Calculated properties

As measured, Bi4Se3 (R-3m) has a volume of 30.08 Å³/atom (diffraction). At the PBE+D3(BJ) level, laitakarite (Bi₄Se₃) shows a volume per atom of 29.8 Å^3/atom.
In experiments on unstrained Mg2Cu (Fddd), the volume is 18.22 Å³/atom (diffraction). According to PBEsol, Mg₂Cu (space group Fddd, No. 70) (uniaxial [010] strain of +1%) has a volume per atom of 17.7 Å^3/atom.
According to revPBE, SiTi (space group Fm-3m) has a volume per atom of 16.8 Å^3/atom.
At the PBE level, ScZrPd4 (space group F-43m) shows a volume per atom of 17.5 Å^3/atom.
According to r2SCAN, NbSiC₂ (space group P6₃mc, No. 186) (at 8 GPa) has a volume per atom of 11.9 Å^3/atom.
According to PBEsol, ScPb₂AsO₆ (space group P4/mmm, No. 123) has a volume per atom of 12.4 Å^3/atom.
At the PBEsol level, Li2BiGaO4 (space group P-3m1) shows a volume per atom of 13.6 Å^3/atom.
At the PET-OMat-S (machine-learned potential) level, TaMo₂C₃ (space group P6̄m2, No. 187) (uniaxial [0001] strain of -1.6%) shows a volume per atom of 10.7 Å^3/atom.
In the lab, unstrained InTe (Fm-3m) shows a volume of 29.22 Å³/atom (diffraction). According to PBE+D3(BJ), indium monotelluride (space group R3m, No. 160) (-1.2% equibiaxial strain in (0001)) has a volume per atom of 34.2 Å^3/atom.
As measured, unstrained GaAs (F-43m) has a volume of 22.59 Å³/atom (diffraction). At the r2SCAN level, ZB gallium arsenide (uniaxial [111] strain of +1%) shows a volume per atom of 23.0 Å^3/atom.
At the MACE-MPA-0 (machine-learned potential) level, SiSn (space group Pmma, No. 51) shows a volume per atom of 27.2 Å^3/atom.
At the LAK level, ScInN2 (space group R-3m) (-2% biaxial strain in the (0001) plane) shows a volume per atom of 12.0 Å^3/atom.